[PBE] La4O5Pt (space group P-3m1, trigonal): mean atomic volume = 18.4 Å^3/atom
[r2SCAN] In2Ti3W15 (space group P4/mmm, tetragonal), spin-restricted: compression modulus = 221 GPa
[PBE] Br2Eu8O9 (space group P-3m1, trigonal): D_calc = 7.00 g/cm3, ΔE vs. competing phases = 95 meV/atom, cohesive energy (E_coh) = 5.17 eV per atom, total DOS at the Fermi energy = 2.22 per eV per atom
[r²SCAN+rVV10] Ba2BrCu2H5 (space group P63/mmc, hexagonal): theoretical energy gap = 2.48 eV
[r²SCAN+U] Fe3Na5O8 (space group C2/m, monoclinic): mean atomic volume = 10.7 Å^3/atom
[r2SCAN] CsPbTl (space group P1, triclinic), spin-restricted: formation energy from the elements = -0.22 eV per atom
[r²SCAN+U] F4MnNi (space group I4/mcm, tetragonal): D_calc = 4.67 g/cm3, ΔE vs. competing phases = 95 meV/atom
[r2SCAN] Ba(BF4)2 (barium tetrafluoroborate) (space group C2/m, monoclinic): mean atomic volume = 12.6 Å^3/atom; vs expt.: volume 12.61 Å³/atom (200 K, diffraction)